- In2Al2AsBi3 (P3m1): DFT-PBEsol atomic volume 32.4 Å^3/atom
- SiO2 (P21/c), +1.5% biaxial strain in the (100) plane: DFT-r2SCAN E(ε) − E(0) 0.550 meV atom⁻¹, average in-plane stress (tensile positive) 0.859 GPa
- stannite SnHgCu2S4, biaxially strained by +1.5% in the (001) plane, cell otherwise fixed: DFT-PBEsol computed band-gap energy 0.00 eV; vs measured: unstrained SnHgCu2S4 (I-42m): band gap 0.83 eV (powder, UV/Vis/NIR diffuse reflectance)
- orthorhombic BaSi2 (Pnma): DFT (LDA) computed band-gap energy 0.74 eV; vs measured: band gap 1.3 eV (orthorhombic, BaSi2 type, 300 K, indirect; one of two listed values)
- orthorhombic CuLaO3 (Ama2): DFT (LDA) ΔEf -2.37 eV atom⁻¹
- trigonal Al2Cd2S2Se3 (P-3m1): rVV10 elastic stiffness constant C13 20.53 GPa, elastic stiffness constant C33 58.44 GPa, elastic stiffness constant C44 12.66 GPa, polycrystalline Poisson's ratio ν (Hill average) 0.299
- tetragonal GaNi2Mg (P4/mmm): SOGGA bulk elastic modulus 139 GPa
- trigonal ordered SnMoS0.5Se3.5 (P3m1): DFT-r2SCAN D(E) averaged from about 0.4 eV below to about 0.4 eV above EF 0.216 states/eV per atom
- monoclinic PbSr4Te4Se (Cm): DFT-r2SCAN directional harmonic mean hole mass ⟨1/mh*⟩⁻¹ 0.330 mₑ, ω_max(Γ) of the simulation cell 136.7 1/cm, ΔH_mix relative to Sr4PbSe5 (I4/m) and Sr4PbTe5 (I4/m) 12.80 meV atom⁻¹
- hexagonal AgPdCa2P2 (P-6m2): rVV10 atomic volume 21.0 Å^3/atom
- hexagonal Ga2Pt3Sr (P6/mmm): HISS (remark: without LO-TO splitting) highest-frequency Γ mode without LO–TO splitting 247 1/cm
- Sc2IrGa (Fm-3m): PBEsol+SOC computed band-gap energy 0.00 eV